Calculated properties

tetragonal TiSiO4 (I-4, tetragonal), neutral titanium vacancy (V_Ti), 24-atom supercell by PBE -> net spin magnetic moment per cell 4 Bohr magnetons, highest spin magnetic moment among all atomic sites 0.637 Bohr magnetons
rhombohedral MoAl5 (R-3c, rhombohedral), neutral molybdenum-on-aluminum antisite (Mo_Al) (next to 10 Al and 2 Mo), 48-atom supercell by LDA -> average DOS within approximately ±0.4 eV of the Fermi level 0.297 states/eV per atom
EuTe (Fm-3m), (001) surface, 15.9 Å film by LDA -> magnetization M 3.48 μB/atom
Zn5S3Se2 (C2), (100) surface, 8.6 Å film by LDA -> E_vac − E_CBM 4.28 eV
trigonal InBSb2(11-20) surface (P3m1, trigonal), 6.1 Å slab by PBEsol (remark: doubtful) -> electron work function 3.92 eV
thortveitite-type Mn2V2O7(010) surface, 12.8 Å slab by r2SCAN -> calculated electronic band gap 0.66 eV; vs lab value: bulk Mn2V2O7 (beta, monoclinic thortveitite-like, C2/m): band gap = 1.75 eV (powder, UV-vis diffuse reflectance)
CrO2, (100)-oriented film, ~9 Å thick, outermost O replaced by S by PBEsol -> mean NN distance 1.891 Å, z_max − z_min of the atomic positions 9.602 Å, first-neighbor distance from a substitutional site to the film's host atoms 2.239 Å
cubic NiSi2(111) surface (Fm-3m, cubic), 12.4 Å slab by LDA -> average DOS within approximately ±0.2 eV of the Fermi level 0.318 states/eV per atom